KLi2BN2 [I4/mmm] | DFT-HSE06 | calculated least direct gap: 4.96 eV
bismuth nickel manganese oxide [P21/c] | r²SCAN+U | calculated least direct gap: 1.20 eV | calculated band gap with spin-orbit coupling: 1.01 eV
BiGaTeO6 [P312] | DFT-HSE06 | calculated least direct gap: 3.74 eV | calculated band gap with spin-orbit coupling: 2.99 eV [observed: band gap = 3.49 eV (298 K, UV-vis diffuse reflectance)]
BaMg2S3 [Immm] | DFT-HSE06 | calculated least direct gap: 3.31 eV
ZrGe2O6 [P-31m] | DFT-HSE06 | calculated least direct gap: 5.49 eV
rock-salt baria [Fm-3m] | DFT-HSE06 | calculated least direct gap: 3.30 eV | density: 6.02 g/cm³ | energy above competing phases: -498 meV/atom [observed: smallest direct gap = 3.98 eV (NaCl type, single crystal, 2 K, direct gap at X point), density = 6.09 g/cm³ (halite, calculated from molar volume)]
Cu3Ga3Te4Se2 [C2] | DFT-HSE06 | calculated least direct gap: 1.30 eV | calculated band gap with spin-orbit coupling: 1.10 eV
CdGa4P4S [Cm] | HSE06+D3 | calculated least direct gap: 2.68 eV | calculated band gap with spin-orbit coupling: 2.47 eV | density: 4.43 g/cm³ | energy above competing phases: 34 meV/atom
Na6ScTa3Si6O24 [P1] | DFT-HSE06 | calculated least direct gap: 5.60 eV
Li3Sc(BO3)2 [P21/c] | DFT-HSE06 | calculated least direct gap: 6.75 eV
BiGaO3 [Pcca] | DFT-HSE06 | calculated least direct gap: 3.17 eV
CaInCrSe4 [Imma] | DFT-HSE06 | calculated least direct gap: 1.79 eV | calculated band gap with spin-orbit coupling: 1.78 eV
Y2ZrO5 [C2/c] | DFT-HSE06 | calculated least direct gap: 4.87 eV
Tl2SrO4 [Pnma] | DFT-HSE06 | calculated least direct gap: 1.19 eV
indium(II) sulfide [R3m] | HSE06+D3 | calculated least direct gap: 1.67 eV | calculated band gap with spin-orbit coupling: 1.67 eV | density: 4.81 g/cm³ | energy above competing phases: 28 meV/atom [observed: InS (orthorhombic, Pnnm): band gap = 1.9 eV, density = 5.2 g/cm³ (298 K); InS (β, orthorhombic): smallest direct gap = 2.58 eV]
ScTaN2 [P63/mmc] | DFT-HSE06 | calculated least direct gap: 0.34 eV | density: 9.92 g/cm³ | energy above competing phases: -92 meV/atom